## PtAuSi2 in P21/m
SevenNet-l3i5 (machine-learned potential) results
remark: without LO-TO splitting
highest phonon wavenumber at q = 0 (without LO–TO splitting): 377 cm-1

## MoSeTe in P6̄m2, No. 187, -2% biaxial strain in the (0001) plane
rev-vdW-DF2 results
softest optical mode frequency at q = 0 (negative if unstable): 26.89 cm-1

## TiV₂NbO₈ in Pm, No. 6
rVV10+U results
density of states within about 0.4 eV of the Fermi energy: 0.216 states/eV per atom
spin polarization near the Fermi level: 69.16 %
highest spin magnetic moment among all atomic sites: 1.464 Bohr magnetons

## TaNbO₅ in Pm, No. 6, +2% uniaxial strain along [001], other dimensions held
LDA results
remark: doubtful
calculated minimum direct band gap: 2.712 eV

## trirutile MgTa₂O₆, +0.8% uniaxial strain along [001]
PBEsol results
lattice constant a: 4.717 Å
cell parameter along the c axis: 9.254 Å
volumetric mass density: 7.776 g/cc
average nearest-neighbor distance ⟨d_NN⟩: 1.994 Å
shortest Mg–neighbor distance in the first coordination shell: 2.069 Å
longest Mg–X distance (X = first-shell neighbor): 2.116 Å
measured: unstrained MgTa2O6 (P42/mnm): a = 4.714, c = 9.204 Å (300 K, powder X-ray diffraction)

## CaC₂-II
PBEsol results
softest optical mode frequency at q = 0 (negative if unstable): 87.16 cm-1

## HfNbO₄ in P4̄m2, No. 115
PBE results
density of states within about 0.2 eV of the Fermi energy: 0.659 states/eV per atom

## NaBiS₂ in R3̄m, No. 166, at 3 GPa
PBEsol results
softest optical mode frequency at q = 0 (negative if unstable): 103.3 cm-1
average high-frequency dielectric constant: 8.822

## TiSiO₄ in Pmc2₁, No. 26
MACE-MPA-0 (machine-learned potential) results
isotropic shear modulus μ (Hill approximation): 19.95 GPa
Young's modulus (Voigt–Reuss–Hill average): 39.93 GPa
Poisson's ratio (Voigt–Reuss–Hill average): 0.001
longitudinal sound velocity v_l (polycrystalline): 4.309 km/s
polycrystalline transverse sound velocity: 3.046 km/s
θ_D from elastic constants: 375.1 K

## TiHfO₄ in Cmmm, No. 65
GW (G0W0@PBE) results
calculated minimum direct band gap: 3.889 eV

## In7NP3As3 in Imm2, +1.5% biaxial strain in the (001) plane
SevenNet-l3i5+D3(BJ) (machine-learned potential) results
average volume per atom: 25.2 Å³/atom

## Sn₃HfO₈ in R3̄, No. 148
PBEsol results
remark: doubtful: it includes the strain energy of another functional's geometry
formation energy per atom: -2.08 eV/atom

## ZrW₂VSi₄ in Pm, No. 6
PBEsol results
magnetic moment per atom: 0.06 Bohr magnetons per atom

## Cd5Se3Te2 in Imm2, +3.38% shear strain between [100] and [001]
PBE results
average nearest-neighbor distance ⟨d_NN⟩: 2.717 Å
shortest Se–neighbor distance in the first coordination shell: 2.682 Å
longest Se–X distance (X = first-shell neighbor): 2.726 Å

## W₃Ta in P2/m, No. 10
PBE results
average distance from the Ta site to its 8 nearest neighbors: 2.784 Å

## Pb₂SiGe₃ in P3m1, No. 156, +1% biaxial strain in the (0001) plane
PET-OMat-S (machine-learned potential) results
average volume per atom: 29.8 Å³/atom